Relaxed structures from a DFT study of interstitial B in Si3N4 (P63/m)

They can include metastable forms and reference structures, such as a clean host or a free molecule. Learned potentials proposed many of the starting structures, and made any amorphous part.

A periodic cell (BN48Si36, charge -4, net moment 1 μB), relaxed in HSE06:
85
Lattice="3.8028 -6.5866 5.8122 -7.6055 0 5.8122 -3.8028 -6.5866 -5.8122" pbc="T T T"
N -6.2 -6.369 -2.157
N -2.423 -4.519 -2.205
N -2.872 -8.713 -2.144
Si -1.506 -7.632 -2.107
N -1.044 -11.036 -0.741
Si -3.669 -9.254 -0.701
N -5.243 -8.547 -0.717
N -1.636 -6.667 -0.695
Si -6.297 -5.426 -0.704
Si -1.618 -4.965 -0.722
N -4.834 -4.425 -0.728
N -1.347 -1.935 -0.735
N -8.688 -6.814 -0.547
N -3.765 -2.228 0.628
Si -0.207 -10.568 0.733
N -2.904 -8.728 0.733
B 0.02 -8.724 0.736
Si -1.506 -7.67 0.737
Si -4.039 -3.912 0.728
Si -2.208 -1.51 0.712
Si -6.004 -8.066 0.773
Si -8.921 -7.738 0.804
N -6.161 -6.347 0.762
N -2.424 -4.53 0.756
N -7.563 -8.804 0.863
Si -9.2 -5.048 2.143
Si -2.511 -12.032 2.191
N -1.056 -11.08 2.198
N -3.871 -10.98 2.213
Si -3.64 -9.273 2.195
N -5.135 -8.431 2.19
N -9.062 -6.763 2.242
N -1.557 -6.71 2.208
Si -6.215 -5.457 2.249
Si 1.392 -5.355 2.215
Si -1.631 -4.999 2.227
N -7.596 -4.381 2.195
N -4.818 -4.397 2.204
N -0.023 -4.346 2.217
Si -7.319 -2.668 2.21
Si 0.183 -2.628 2.198
N -1.404 -1.94 2.186
Si -5.513 -11.711 2.351
Si -0.251 -10.487 3.607
N -2.737 -8.818 3.619
N 0.003 -8.76 3.591
Si 1.614 -8.086 3.608
Si -1.399 -7.728 3.592
N 1.347 -6.366 3.626
N -3.859 -2.122 3.619
Si -2.287 -1.5 3.645
Si -5.295 -0.88 3.649
Si -7.821 -10.348 3.705
N -6.092 -10.295 3.711
Si -6.036 -8.392 3.715
N -6.209 -6.404 3.681
N -2.454 -4.543 3.689
Si -4.048 -3.803 3.66
N -6.514 -2.199 3.662
N -7.769 -8.625 3.751
Si -5.504 -11.698 4.955
N -1.429 -6.8 5.044
N -3.845 -10.962 5.084
Si -3.557 -9.265 5.102
N -4.985 -8.339 5.137
Si -6.204 -5.407 5.079
Si 1.36 -5.425 5.085
Si -1.636 -5.078 5.142
N -7.607 -4.355 5.11
N -0.039 -4.392 5.11
N -4.83 -4.336 5.114
Si -7.351 -2.64 5.09
N -6.261 -11.342 6.515
Si -1.313 -7.755 6.498
N 1.421 -6.379 6.523
N -2.698 -8.807 6.552
Si -5.886 -7.975 6.558
N -6.088 -6.236 6.579
N -2.476 -4.685 6.599
Si -4.007 -3.911 6.599
N -6.582 -2.136 6.574
N -1.105 -6.807 7.831
N -5.043 -8.451 8.029
N -4.832 -4.324 8.071
N -2.507 -5.972 9.463

A periodic cell (BN48Si36, charge -5), relaxed in HSE06 with forces of up to 0.11 eV/Å left:
85
Lattice="3.8028 -6.5866 5.8122 -7.6055 0 5.8122 -3.8028 -6.5866 -5.8122" pbc="T T T"
N -6.209 -6.372 -2.154
N -2.422 -4.508 -2.208
N -2.871 -8.715 -2.142
Si -1.5 -7.628 -2.114
N -1.053 -11.038 -0.742
Si -3.66 -9.254 -0.696
N -5.238 -8.546 -0.714
N -1.642 -6.668 -0.701
Si -6.298 -5.426 -0.701
Si -1.62 -4.972 -0.727
N -4.831 -4.438 -0.725
N -1.339 -1.927 -0.736
N -8.694 -6.81 -0.547
Si -0.202 -10.507 0.732
N -2.902 -8.729 0.734
B 0.029 -8.719 0.748
Si -1.455 -7.701 0.737
Si -4.038 -3.913 0.728
N -3.76 -2.23 0.661
Si -2.204 -1.512 0.711
N -7.565 -8.807 0.826
Si -6.004 -8.073 0.779
Si -8.92 -7.734 0.805
N -6.165 -6.352 0.766
N -2.421 -4.524 0.754
Si -9.211 -5.035 2.135
Si -2.507 -12.03 2.192
N -1.056 -11.093 2.2
N -3.874 -10.982 2.216
Si -3.636 -9.271 2.193
N -5.141 -8.442 2.198
N -9.08 -6.749 2.233
N -1.572 -6.703 2.209
Si 1.393 -5.365 2.211
Si -1.632 -5.003 2.226
N -7.596 -4.38 2.194
N -4.817 -4.404 2.205
N -0.023 -4.347 2.218
Si -7.314 -2.664 2.21
Si 0.187 -2.632 2.201
N -1.398 -1.935 2.188
Si -6.221 -5.458 2.252
Si -5.515 -11.714 2.35
Si -0.253 -10.478 3.601
N -2.727 -8.826 3.614
N -7.776 -8.62 3.609
Si 1.605 -8.096 3.595
Si -1.386 -7.733 3.581
N 1.338 -6.372 3.624
N -3.857 -2.121 3.619
Si -2.284 -1.502 3.648
Si -5.293 -0.876 3.65
Si -7.835 -10.33 3.714
N -6.102 -10.297 3.738
N 0.003 -8.763 3.703
Si -6.048 -8.4 3.736
N -6.214 -6.401 3.683
N -2.453 -4.532 3.69
Si -4.05 -3.802 3.661
N -6.502 -2.205 3.667
Si -5.514 -11.686 4.956
N -1.438 -6.799 5.042
N -3.842 -10.96 5.084
Si -3.552 -9.259 5.1
N -4.963 -8.323 5.139
Si -6.207 -5.413 5.084
Si 1.361 -5.428 5.082
Si -1.637 -5.079 5.141
N -7.609 -4.354 5.109
N -0.042 -4.394 5.11
N -4.831 -4.34 5.112
Si -7.351 -2.64 5.091
N -6.266 -11.335 6.509
Si -1.308 -7.757 6.494
N 1.411 -6.382 6.523
N -2.682 -8.82 6.553
Si -5.926 -7.999 6.557
N -6.085 -6.236 6.576
N -2.477 -4.682 6.6
Si -4.013 -3.913 6.599
N -6.578 -2.141 6.576
N -1.111 -6.808 7.828
N -5.02 -8.438 8.031
N -4.831 -4.334 8.07
N -2.505 -5.972 9.461

A periodic cell (BN48Si36, charge -4, net moment 1 μB), relaxed in DD-RSH-CAM with forces of up to 0.27 eV/Å left:
85
Lattice="3.8028 -6.5866 5.8122 -7.6055 0 5.8122 -3.8028 -6.5866 -5.8122" pbc="T T T"
N -6.205 -6.365 -2.156
N -2.419 -4.524 -2.204
N -2.877 -8.714 -2.143
Si -1.508 -7.636 -2.107
N -1.04 -11.041 -0.741
Si -3.676 -9.252 -0.701
N -5.247 -8.541 -0.716
N -1.633 -6.67 -0.697
Si -6.288 -5.422 -0.703
Si -1.613 -4.971 -0.723
N -4.827 -4.422 -0.727
N -1.353 -1.932 -0.734
N -8.699 -6.823 -0.54
N -3.765 -2.229 0.632
Si -0.202 -10.579 0.733
N -2.916 -8.724 0.733
B 0.015 -8.724 0.739
Si -1.519 -7.668 0.738
Si -4.032 -3.912 0.729
Si -2.212 -1.505 0.713
Si -6.009 -8.063 0.774
Si -8.925 -7.743 0.807
N -6.16 -6.345 0.763
N -2.421 -4.536 0.756
N -7.565 -8.805 0.86
Si -9.195 -5.054 2.144
Si -2.504 -12.028 2.193
N -1.049 -11.083 2.202
N -3.866 -10.98 2.213
Si -3.648 -9.273 2.194
N -5.146 -8.441 2.189
N -9.062 -6.767 2.243
N -1.558 -6.713 2.21
Si -6.212 -5.451 2.248
Si 1.395 -5.351 2.212
Si -1.627 -5.004 2.227
N -7.594 -4.378 2.196
N -4.815 -4.393 2.204
N -0.023 -4.344 2.217
Si -7.325 -2.663 2.211
Si 0.177 -2.627 2.199
N -1.408 -1.936 2.186
Si -5.502 -11.716 2.344
Si -0.242 -10.488 3.607
N -2.747 -8.814 3.618
N 0.001 -8.76 3.596
Si 1.61 -8.081 3.608
Si -1.404 -7.732 3.592
N 1.35 -6.361 3.625
N -3.856 -2.124 3.621
Si -2.29 -1.495 3.646
Si -5.293 -0.875 3.649
Si -7.823 -10.344 3.705
N -6.1 -10.299 3.712
N -7.774 -8.627 3.745
Si -6.042 -8.404 3.715
N -6.206 -6.394 3.68
N -2.449 -4.546 3.687
Si -4.041 -3.803 3.661
N -6.523 -2.187 3.662
Si -5.493 -11.701 4.961
N -1.427 -6.804 5.042
N -3.838 -10.964 5.082
Si -3.563 -9.266 5.101
N -4.995 -8.353 5.137
Si -6.201 -5.401 5.08
Si 1.361 -5.422 5.085
Si -1.633 -5.083 5.14
N -0.04 -4.391 5.109
N -7.606 -4.35 5.108
N -4.825 -4.335 5.113
Si -7.358 -2.635 5.09
N -6.254 -11.344 6.517
Si -1.315 -7.762 6.494
N 1.418 -6.374 6.524
N -2.705 -8.806 6.551
Si -5.883 -7.969 6.557
N -6.083 -6.231 6.577
N -2.471 -4.683 6.596
Si -4.002 -3.911 6.598
N -6.587 -2.139 6.575
N -1.113 -6.816 7.823
N -5.048 -8.448 8.03
N -4.827 -4.327 8.069
N -2.469 -5.96 9.464

A periodic cell (BN48Si36, charge -5), relaxed in DD-RSH-CAM with forces of up to 0.25 eV/Å left:
85
Lattice="3.8028 -6.5866 5.8122 -7.6055 0 5.8122 -3.8028 -6.5866 -5.8122" pbc="T T T"
N -6.213 -6.369 -2.153
N -2.417 -4.514 -2.207
N -2.876 -8.714 -2.141
Si -1.502 -7.632 -2.113
N -1.049 -11.044 -0.742
Si -3.668 -9.251 -0.695
N -5.242 -8.54 -0.714
N -1.639 -6.67 -0.703
Si -6.289 -5.422 -0.701
Si -1.616 -4.977 -0.727
N -4.824 -4.433 -0.724
N -1.346 -1.925 -0.735
N -8.704 -6.819 -0.538
Si -0.196 -10.519 0.732
N -2.914 -8.725 0.735
B 0.024 -8.721 0.747
Si -1.467 -7.7 0.738
Si -4.031 -3.913 0.728
N -3.76 -2.231 0.662
Si -2.208 -1.508 0.711
N -7.566 -8.808 0.826
Si -6.009 -8.07 0.78
Si -8.923 -7.74 0.81
N -6.164 -6.349 0.767
N -2.418 -4.53 0.754
Si -9.206 -5.041 2.136
Si -2.5 -12.026 2.194
N -1.05 -11.097 2.204
N -3.87 -10.983 2.216
Si -3.644 -9.271 2.192
N -5.152 -8.453 2.199
N -9.079 -6.753 2.236
N -1.571 -6.705 2.211
Si 1.395 -5.361 2.208
Si -1.628 -5.007 2.226
N -7.594 -4.377 2.194
N -4.813 -4.399 2.205
N -0.022 -4.344 2.218
Si -7.32 -2.66 2.211
Si 0.181 -2.629 2.202
N -1.403 -1.932 2.188
Si -5.503 -11.721 2.343
Si -6.217 -5.453 2.251
Si -0.244 -10.478 3.601
N -2.737 -8.82 3.613
N -7.78 -8.622 3.609
Si 1.601 -8.09 3.595
Si -1.39 -7.737 3.58
N 1.342 -6.366 3.623
N -3.854 -2.123 3.621
Si -2.287 -1.497 3.649
Si -7.838 -10.326 3.715
N -6.11 -10.3 3.741
N 0.002 -8.763 3.702
Si -6.054 -8.413 3.737
N -6.21 -6.391 3.683
N -2.449 -4.537 3.688
Si -4.043 -3.802 3.661
N -6.512 -2.191 3.667
Si -5.291 -0.871 3.65
Si -5.503 -11.689 4.959
N -1.435 -6.802 5.04
N -3.835 -10.963 5.081
Si -3.557 -9.261 5.098
N -4.973 -8.338 5.14
Si -6.204 -5.407 5.085
Si 1.362 -5.425 5.082
Si -1.635 -5.083 5.139
N -0.043 -4.393 5.109
N -7.608 -4.349 5.107
N -4.825 -4.338 5.111
Si -7.358 -2.635 5.091
N -6.257 -11.337 6.51
Si -1.31 -7.765 6.489
N 1.409 -6.378 6.525
N -2.691 -8.817 6.551
Si -5.925 -7.993 6.557
N -6.082 -6.231 6.575
N -2.473 -4.681 6.597
Si -4.008 -3.913 6.6
N -6.584 -2.143 6.577
N -1.119 -6.819 7.819
N -5.026 -8.438 8.032
N -4.827 -4.336 8.069
N -2.467 -5.962 9.461

A periodic cell (BN48Si36, charge -3), relaxed in HSE06 with forces of up to 0.15 eV/Å left:
85
Lattice="3.8028 -6.5866 5.8122 -7.6055 0 5.8122 -3.8028 -6.5866 -5.8122" pbc="T T T"
N -6.188 -6.348 -2.174
N -2.427 -4.517 -2.184
N -2.858 -8.739 -2.137
Si -1.521 -7.64 -2.011
N -1.012 -11.137 -0.759
Si -3.671 -9.276 -0.696
N -5.24 -8.543 -0.72
N -1.703 -6.627 -0.662
Si -6.264 -5.416 -0.716
Si -1.63 -4.932 -0.693
N -4.832 -4.401 -0.735
N -1.366 -1.938 -0.742
N -8.661 -6.912 -0.484
B -0.018 -8.721 0.156
N -3.784 -2.21 0.622
Si -0.197 -10.583 0.678
N -2.871 -8.757 0.723
Si -1.514 -7.667 0.721
N -6.163 -6.325 0.75
Si -4.049 -3.892 0.738
Si -2.22 -1.511 0.714
Si -5.97 -8.038 0.776
N -2.435 -4.508 0.781
Si -8.906 -7.803 0.881
N -7.52 -8.814 0.992
Si -2.498 -12.004 2.173
N -3.852 -10.951 2.212
N -1.038 -11.025 2.161
Si -3.611 -9.25 2.194
N -5.031 -8.295 2.17
N -1.51 -6.745 2.195
Si -6.211 -5.447 2.247
Si 1.371 -5.366 2.21
Si -9.18 -5.075 2.215
Si -1.639 -5.017 2.23
N -7.598 -4.38 2.213
N -4.828 -4.379 2.212
N -0.038 -4.359 2.218
Si -7.356 -2.658 2.194
Si 0.171 -2.643 2.206
N -1.407 -1.939 2.187
N -8.999 -6.814 2.316
Si -5.509 -11.609 2.376
N -6.199 -10.153 3.339
N 0.004 -8.764 3.499
Si -0.247 -10.481 3.596
N -2.708 -8.844 3.627
Si 1.606 -8.094 3.589
Si -1.391 -7.737 3.6
N 1.336 -6.383 3.612
N -6.571 -2.134 3.648
N -3.861 -2.111 3.623
Si -2.285 -1.489 3.64
Si -5.3 -0.864 3.649
Si -7.827 -10.385 3.705
Si -6.008 -8.388 3.652
N -6.236 -6.405 3.675
N -2.464 -4.568 3.686
Si -4.045 -3.798 3.667
N -7.774 -8.642 4.277
N -1.419 -6.811 5.04
Si -5.39 -11.864 5.138
N -3.853 -10.982 5.094
Si -3.55 -9.28 5.092
N -4.985 -8.38 5.079
Si 1.349 -5.456 5.078
Si -6.21 -5.398 5.076
Si -1.64 -5.094 5.138
N -0.039 -4.408 5.107
N -7.611 -4.343 5.115
N -4.839 -4.311 5.127
Si -7.361 -2.625 5.094
N -2.719 -8.807 6.547
Si -5.913 -7.99 6.473
Si -1.338 -7.74 6.511
N 1.404 -6.382 6.532
N -6.24 -11.363 6.576
N -6.093 -6.253 6.572
N -2.478 -4.708 6.582
Si -3.99 -3.921 6.623
N -6.586 -2.143 6.591
N -1.178 -6.779 7.844
N -5.131 -8.501 7.967
N -4.873 -4.305 8.079
N -2.403 -5.862 9.562

A periodic cell (BN48Si36, charge -3), relaxed in DD-RSH-CAM with forces of up to 0.21 eV/Å left:
85
Lattice="3.8028 -6.5866 5.8122 -7.6055 0 5.8122 -3.8028 -6.5866 -5.8122" pbc="T T T"
N -6.192 -6.346 -2.172
N -2.421 -4.518 -2.183
N -2.867 -8.736 -2.133
Si -1.529 -7.64 -2.01
N -1.009 -11.142 -0.762
Si -3.684 -9.271 -0.695
N -5.247 -8.538 -0.719
N -1.7 -6.625 -0.664
Si -6.249 -5.412 -0.715
Si -1.625 -4.935 -0.694
N -4.82 -4.401 -0.738
N -1.372 -1.931 -0.742
N -8.673 -6.929 -0.468
B -0.025 -8.722 0.161
N -3.782 -2.212 0.625
Si -0.183 -10.601 0.672
N -2.889 -8.744 0.723
Si -1.531 -7.664 0.719
Si -4.039 -3.892 0.736
Si -2.224 -1.503 0.715
Si -5.979 -8.037 0.778
N -6.16 -6.323 0.751
N -2.431 -4.513 0.779
Si -8.914 -7.814 0.891
N -7.526 -8.818 0.991
Si -2.492 -11.998 2.177
N -1.028 -11.032 2.158
N -3.849 -10.95 2.211
Si -3.621 -9.248 2.191
N -5.052 -8.317 2.17
N -1.512 -6.747 2.194
Si -6.204 -5.439 2.246
Si 1.374 -5.361 2.207
Si -9.175 -5.079 2.217
Si -1.636 -5.021 2.229
N -7.596 -4.377 2.212
N -4.821 -4.374 2.209
N -0.038 -4.358 2.219
Si -7.361 -2.653 2.196
Si 0.162 -2.642 2.208
N -1.411 -1.934 2.187
N -9.005 -6.816 2.321
Si -5.499 -11.617 2.376
N -6.212 -10.161 3.344
N 0.003 -8.764 3.504
Si -0.236 -10.482 3.592
N -2.722 -8.835 3.624
Si 1.601 -8.085 3.588
Si -1.397 -7.742 3.597
N 1.336 -6.377 3.611
N -3.857 -2.115 3.626
Si -2.289 -1.484 3.641
Si -5.297 -0.859 3.648
Si -7.839 -10.373 3.703
Si -6.015 -8.411 3.656
N -6.229 -6.389 3.674
N -2.458 -4.571 3.684
Si -4.037 -3.8 3.668
N -6.579 -2.121 3.65
N -6.154 -12.447 3.752
N -7.784 -8.641 4.264
N -1.419 -6.814 5.035
Si -5.367 -11.881 5.147
N -3.84 -10.987 5.098
Si -3.555 -9.283 5.091
N -4.994 -8.397 5.081
Si 1.349 -5.451 5.077
Si -6.203 -5.387 5.075
Si -1.637 -5.099 5.138
N -0.04 -4.404 5.107
N -7.61 -4.337 5.115
N -4.829 -4.31 5.127
Si -7.369 -2.619 5.093
N -2.728 -8.807 6.545
Si -5.91 -7.979 6.469
Si -1.341 -7.749 6.503
N 1.402 -6.374 6.533
N -6.226 -11.371 6.574
N -6.089 -6.245 6.568
N -2.468 -4.7 6.583
Si -3.981 -3.922 6.624
N -6.594 -2.148 6.595
N -1.191 -6.792 7.83
N -5.134 -8.493 7.966
N -4.869 -4.308 8.077
